First-principles data

PdMoSe4 (space group P2/m) | r2SCAN+rVV10 | formation energy -0.31 eV per atom
monoclinic GeBr$_4$ (space group P2$_1$/c, No. 14), under an applied pressure of 2 GPa | rev-vdW-DF2 | computed band gap 2.55 eV
trigonal titanium niobium chromium nitride (TiNbCrN$_3$) (space group P3m1, No. 156) | LDA | computed band gap 0.00 eV
hexagonal Ti-Cu compound TiCu (space group P6$_3$/mmc, No. 194) | r²SCAN (remark: doubtful: it includes the strain energy of another functional's geometry) | formation energy 0.15 eV per atom [experimental value: TiCu (P4/nmm): formation enthalpy = -22.2 kJ/mol (powder, calorimetry)]
tetragonal lanthanum yttrium aluminum oxide (LaYAl$_2$O$_6$) (space group I$\bar{4}$2m, No. 121), uniaxial [100] strain of -2.4% | PBEsol | unit cell dimension c 7.606 angstrom | volumetric mass density 6.083 g/cm3 | mean NN distance 1.985 angstrom | shortest bond length from Al to its first coordination sphere 1.874 angstrom | longest Al–X distance (X = first-shell neighbor) 1.903 angstrom | mean transverse strain ε$_{trans}$ 0.571 %
tetragonal strontium hafnium zirconium oxide (Sr$_3$HfZr$_2$O$_9$) (space group P4/mmm, No. 123) | PBEsol | volume per atom 14.0 Å3/atom
monoclinic ordered Hf$_{0.5}$Ti$_{0.5}$C (space group C2/m, No. 12), under biaxial strain of +3.6% in the (100) plane | r²SCAN | cell parameter a 10.36 angstrom | unit-cell parameter b 3.298 angstrom | unit cell dimension c 5.702 angstrom | volumetric mass density 8.679 g/cm3 | mean NN distance 2.239 angstrom | shortest bond length from C to its first coordination sphere 2.206 angstrom
rhombohedral lanthanum gold oxide (LaAuO$_2$) (space group R$\bar{3}$m, No. 166), under an applied pressure of 10 GPa | PBEsol | volume per atom 17.5 Å3/atom
hexagonal manganese silicide (Mn$_5$Si$_3$) (space group P6$_3$/mcm, No. 193), under biaxial strain of -3% in the (0001) plane | PBEsol | ε$_⊥$ (normal to the (0001) plane) 2.445 %
hexagonal tungsten sulfide (WS$_2$) (space group P6$_3$/mmc, No. 194), biaxially strained by +3.6% in the (0001) plane, cell otherwise fixed | PBE+D3(BJ) (remark: without LO-TO splitting) | highest optical phonon frequency at Γ 418 cm⁻¹ [experimental value: unstrained WS2 (P63/mmc): highest zone-centre phonon = 438.3 cm⁻¹ (powder, 300 K, infrared reflectance)]
L12 Ni$_3$Pt, under an applied pressure of 2 GPa | PBE | net magnetic moment μ 0.60 Bohr magnetons per atom [experimental value: Ni3Pt (Cu3Au type (L1_2), ordered, Pm-3m) at ambient pressure: saturation moment per atom = 0.38 μB (annealed, ordered; extrapolated to 0 K)]
CuSe (space group P4/nmm), +1.6% biaxial strain in the (001) plane | PBE+D3(BJ) | ε$_⊥$ (normal to the (001) plane) -1.414 %
orthorhombic Eu-La-Rh-Al compound EuLa$_3$Rh$_2$Al$_{14}$ (space group Imm2, No. 44) | PBE+U | volume per atom 20.9 Å3/atom
Ruddlesden-Popper Ba2PbO4 (space group I4/mmm), at 20 GPa | vdW-DF-C09 | lowest optical phonon frequency at Γ (imaginary shown as negative) 99.43 cm⁻¹
orthorhombic Lu-Ti-Co compound LuTiCo$_{11}$ (space group Imm2, No. 44) | PBE | cell parameter a 4.656 angstrom | unit-cell parameter b 8.293 angstrom | unit cell dimension c 8.278 angstrom
monoclinic Cu$_2$GeS$_3$, under biaxial strain of +1% in the (001) plane | PBEsol | cell parameter a 6.448 angstrom | unit-cell parameter b 11.24 angstrom | unit cell dimension c 6.383 angstrom | volumetric mass density 4.506 g/cm3 | mean NN distance 2.249 angstrom | shortest bond length from S to its first coordination sphere 2.228 angstrom [experimental value: Cu2GeS3 (Cc): a = 5.3 Å (on the paper's own axes); unstrained Cu2GeS3 (Cc): density = 4.36 g/cm³]
LiH2OCl (space group Cmcm) | PET-OMat-S (machine-learned potential) | lowest optical phonon frequency at Γ (imaginary shown as negative) 41.11 cm⁻¹
rhombohedral chromium molybdenum carbide (CrMoC$_2$) (space group R$\bar{3}$m, No. 166), under biaxial strain of -2% in the (0001) plane | rSCAN | volume per atom 9.4 Å3/atom
KYTi2O6 (space group Amm2), on the lattice of KLaTi2O6 | PBE | mean NN distance 2.018 angstrom | average distance from the Y site to its 12 nearest neighbors 2.710 angstrom
orthorhombic AuScSTe (space group Pmm2, No. 25) | LDA (remark: doubtful: it includes the strain energy of another functional's geometry) | formation energy -0.96 eV per atom
Ga3AlO6 (space group Cm), +0.8% uniaxial strain along [010] | GFN1-xTB (tight binding) | volume per atom 11.1 Å3/atom
monoclinic SnGeSiO$_6$ (space group P2, No. 3) | PBE | volume per atom 17.8 Å3/atom
tetragonal Fe$_2$KPBr (space group I4mm, No. 107), under an applied pressure of 2 GPa | LAK | density of states within about 0.2 eV of the Fermi energy 0.324 states/eV per atom | spin polarization P close to the Fermi level -26.57 % | maximum local spin moment 3.073 μB
hexagonal MoSSe (space group P$\bar{6}$m2, No. 187), under biaxial strain of +1% in the (0001) plane | PBE+D3(BJ) | volume per atom 18.7 Å3/atom
Os2B3C (space group Pmn21), at 8 GPa | PBE | longest B–X distance (X = first-shell neighbor) 1.879 angstrom | volume strain ε$_V$ -2.409 %
cubic Zr-Co-Bi compound ZrCoBi (space group F$\bar{4}$3m, No. 216), uniaxial [001] strain of -1% | MACE-MPA-0 (machine-learned potential) (remark: without LO-TO splitting) | highest optical phonon frequency at Γ 226 cm⁻¹
rhombohedral chromium iron oxide (CrFeO$_3$) (space group R$\bar{3}$, No. 148), uniaxial [0001] strain of +2.4%, laterally clamped | PBE | net magnetic moment μ 0.40 Bohr magnetons per atom
trigonal SnMnSrBaO$_6$ (space group P3m1, No. 156) | PBE+U | net magnetic moment μ 0.30 Bohr magnetons per atom
hexagonal lithium tin oxide (Li$_8$SnO$_6$) (space group P6$_3$cm, No. 185) | PBE | electron effective mass 0.60 m_e
monoclinic ordered GeS$_{0.5}$Se$_{0.5}$ (space group P2$_1$/m, No. 11) | rVV10 | volume per atom 23.8 Å3/atom
tetragonal hafnium vanadium titanium oxide (HfVTi$_2$O$_8$) (space group P422, No. 89) | BLYP (remark: doubtful: it includes the strain energy of another functional's geometry) | formation energy -2.98 eV per atom
monoclinic Y$_2$GeSiO$_7$ (space group Cm, No. 8), under biaxial strain of +1.5% in the (010) plane | PBE (remark: doubtful) | harmonic mean of the directional hole effective masses 2.598 m_e